First-principles data

crystal & symmetry & system & theory & remark & result & experimental value \\
\hline
6H-Ba4Ta2O9 & P63/m, #176 & uniaxially strained by -2.4% along [1-100] & DFT (r2SCAN) & - & unit-cell parameter a 6.000 Å; lattice parameter c 16.67 Å; crystal density 6.640 g/cm^3; average distance from each atom to its closest neighbor 2.146 Å; shortest Ta–neighbor distance in the first coordination shell 1.885 Å; longest Ta–neighbour distance in the first coordination sphere 1.891 Å & unstrained Ba4Ta2O9 (P63/m): a = 6.189, c = 16.128 Å (diffraction) \\
Zr2TiPd2Ni2As4 & Pm, #6 & (001) biaxial strain, ε = -3% & DFT (r2SCAN) & - & theoretical band gap 0.0 eV & - \\
SnSi4Ge4C & Cm & +0.75% biaxial strain in the (100) plane & GFN1-xTB (tight binding) & - & elastic strain energy 1.070 meV atom⁻¹; mean in-plane stress σ∥ (positive = tensile) 1.099 GPa & - \\
TiCrIrZn & F-43m, #216 & uniaxially strained by -1% along [001] & rSCAN & - & theoretical band gap 0.0 eV & - \\
MoRu & R-3m, #166 & using the MoAg cell parameters & N12 & - & average DOS within approximately ±0.2 eV of the Fermi level 1.271 states/eV per atom; average electron speed at the Fermi level 4.389 10⁵ m/s & - \\
TaWCo4 & P-3m1, #164 & - & AM05 & - & formation energy per atom -0.2 eV per atom & - \\
C4H9NO4Se & Pc, #7 & +1.6% biaxial (001) strain at constant perpendicular cell length & r2SCAN+D3(BJ) & - & orientationally averaged effective hole mass (harmonic average) 2.486 mₑ; elastic strain energy 0.559 meV atom⁻¹; mean in-plane stress σ∥ (positive = tensile) 0.565 GPa & - \\
borane trimethylamine complex & R3m, #160 & - & CAM-B3LYP & - & theoretical band gap 11.2 eV & - \\
ordered InP0.5As0.5 & R-3m, #166 & - & DFT (PBEsol) & - & lowest q = 0 optical phonon frequency ν_opt (minus sign if imaginary) 28.57 cm⁻¹ & - \\
ordered Mo1.5W1.5Si & R32, #155 & (0001) biaxial strain, ε = +1% & DFT (PBEsol) & - & volume per atom 15 Å³ per atom & - \\
dehydroxylated pyrophyllite (Al2Si4O11) & - & - & HSE06+BSE & - & electron–hole binding energy of the lowest direct excitonic state 1.288 eV; spectral position of the lowest-energy bright exciton 4.862 eV; refractive index n at 589 nm with electron-hole interaction 1.563 & - \\
BaVS3 & Pm-3m & at 6 GPa & mBEEF & doubtful & largest local spin magnetic moment μ_spin 1.204 μ_B & - \\
CdHg3S2Te2 & R3m, #160 & ε = +2% along [1-100], all other strain components zero & MS-PBEl & - & elastic strain energy 2.108 meV atom⁻¹; applied uniaxial stress (σ > 0 for tension) 1.217 GPa & - \\
RbCaH3 & Pm-3m & +0.8% biaxial strain in the (001) plane & TPSS & doubtful & orientationally averaged effective hole mass (harmonic average) 1.752 mₑ & - \\
Heusler ZrRu2Sn & - & - & hybrid DFT (HSE06) & doubtful & theoretical band gap 0.5 eV & - \\
Sr2TeCl2 & P-3m1 & on the lattice of Ca2TeCl2 & r2SCAN+rVV10 & doubtful & orientationally averaged effective hole mass (harmonic average) 0.717 mₑ & - \\